Calculated properties

When InSn2I4Cl (I4/mcm) is calculated with hybrid DFT (HSE06), the calculated band gap is 2.61 eV.

We ran evGW0 on monoclinic Sb2S3 (P21/m, monoclinic) and found that its calculated band gap is 1.59 eV. As measured, Sb2S3 (Pnma) has a band gap of 1.7 eV (0 K).

When Ruddlesden–Popper Cs2PbI2Cl2 is calculated with DD-r2SCANH with spin-orbit coupling, the calculated band gap is 3.26 eV. In experiments on it, the optical gap is 3.04 eV.

When WSb2O6 (P-3) is calculated with r2SCAN+D4, the calculated band gap is 2.22 eV. In experiments on WSb2O6 (P-1), the band gap is 2.38 eV (nanostructure, UV-vis absorption edge of a suspension).